Simulation summary

Calculations on CsP₄F₁₃ in I4̄, tetragonal with PBE+D3(BJ) yield a harmonic average of the effective mass of holes over crystal directions of 4.233 mₑ.
With revPBE, we obtain for TiZr2WSi4 in Pmm2 (remark: doubtful: it includes the strain energy of another functional's geometry) an E_f of -0.4 eV atom⁻¹.
Calculations on NdNiPdAl3 in P63/mmc with SevenNet-0 (machine-learned potential) yield a volume of 18 Å^3/atom.
With MACE-MPA-0 (machine-learned potential), we obtain for HfAl₂CaO₆ in P4/mmm, tetragonal (remark: without LO-TO splitting) a highest optical phonon frequency at Γ of 821 cm⁻¹.
With PBE, we obtain for SnSiO₄ in Pmn2₁, orthorhombic ((001) in-plane biaxial strain of +0.5%) a lattice parameter a of 3.001 Å, a length of lattice vector b of 9.231 Å, a c of 4.450 Å, a density of 5.679 g cm⁻³, an average nearest-neighbor distance ⟨dNN⟩ of 1.875 Å and a shortest O nearest-neighbour distance of 1.782 Å.
With PBE, we obtain for HfC in P6₃/mmc, hexagonal (remark: doubtful) a mean Fermi speed of 4.633 10⁵ m/s.
With optB86b-vdW+U, we obtain for HfZr2TiO8 in P-4m2 (at 4 GPa) a calculated band gap of 2.7 eV.
Calculations on tetragonal TiEuO₃ (+2.4% (001) biaxial strain, out-of-plane dimension fixed) with LDA (remark: doubtful) yield a N(E) within ~0.2 eV of EF of 0.817 states/eV per atom and a spin polarization near EF of 71.77 %.
Calculations on cinnabar HgTe with PBE (remark: doubtful) yield a volume of 34 Å^3/atom. When HgTe (F-43m) is measured, the volume is 34.01 Å³/atom (diffraction).
Calculations on B1 BaTe with HSE06@PBE yield a calculated direct gap Eg,dir of 2.716 eV.
With PET-OMAD-S (machine-learned potential), we obtain for Ti₂Hf₂CN₃ in R3m, rhombohedral an elastic constant C44 of 190.0 GPa, a Poisson's ratio (Voigt–Reuss–Hill average) of 0.233, a polycrystalline longitudinal sound velocity of 6.869 km s⁻¹, a shear sound speed (polycrystalline) of 4.054 km s⁻¹ and a Debye temperature derived from elastic moduli of 609.6 K.
Calculations on MoWO₆ in P4/mmm, tetragonal (under an applied pressure of 2.5 GPa) with SCAN yield a calculated band gap of 0.2 eV.
Calculations on TiZrMn₂O₆ in R3, rhombohedral with LDA (remark: doubtful: it includes the strain energy of another functional's geometry) yield an E_f of -2.9 eV atom⁻¹.
With PBEsol, we obtain for TiTa8AlC6 in P-6m2 (+1.2% biaxial strain in the (0001) plane) an out-of-plane strain ε⊥ for the (0001) orientation of -0.797 %.
With LAK, we obtain for CuSn₂ in I4/mmm, tetragonal a calculated band gap of 0.0 eV.
Calculations on half-Heusler CoMnTe with revPBE yield a N(E) within ~0.2 eV of EF of 0.405 states/eV per atom, a mean Fermi speed of 4.765 10⁵ m/s, a spin polarization near EF of 100 % and a largest atomic spin magnetic moment of 3.343 μB.
Calculations on LaBa₂SbO₆ in R3̄, rhombohedral ([11̄00]–[112̄0] shear strain: +2.25%) with HSE06@PBE (remark: doubtful: the k-points may have missed a band edge, or a crossing of bands) yield a calculated band gap of 5.9 eV.
Calculations on PbSe in Fm3̄m, cubic (lattice parameters set to BaSe values) with PET-OMAD-S (machine-learned potential) yield a polycrystalline longitudinal sound velocity of 2.297 km s⁻¹, a shear sound speed (polycrystalline) of 1.483 km s⁻¹ and a Debye temperature derived from elastic moduli of 147.7 K. As measured, unstrained PbSe (NaCl type, Fm-3m) has a longitudinal speed of sound of 3.22 km/s and a transverse speed of sound of 1760 m/s. As measured, unstrained PbSe (rock salt, Fm-3m) has a Debye temperature of 153 K (ceramic, calorimetric, low-temperature heat capacity).
Calculations on ZrSrO₃ in Pnma, orthorhombic with RPBE yield a me* of 0.67 mₑ.
Calculations on TiO₂ in P3₂21, trigonal ((112̄0) in-plane biaxial strain of -1.2%) with GFN1-xTB (tight binding) yield a volume of 17 Å^3/atom. Experiment gives unstrained TiO2 (P42/mnm) a volume of 10.39 Å³/atom (300 K, diffraction).
Calculations on SiS₂ in P6₂22, hexagonal with r2SCAN yield a harmonic average of the effective mass of holes over crystal directions of 0.961 mₑ.
Calculations on PtNi2 in I4/mmm with PBEsol yield a lowest Γ-point phonon frequency excluding acoustic modes (imaginary reported as negative) of 144.4 cm⁻¹.
With PBEsol, we obtain for PdPtSbNa in P3m1 (on the lattice of PdPtSbBi) a N(E) within ~0.2 eV of EF of 0.558 states/eV per atom and a mean Fermi speed of 4.784 10⁵ m/s.
With r2SCAN, we obtain for VNb₂TaO₁₀ in Pm, monoclinic (uniaxial ε_[010] = +2.4%, ε⊥ = 0) a calculated band gap of 1.7 eV.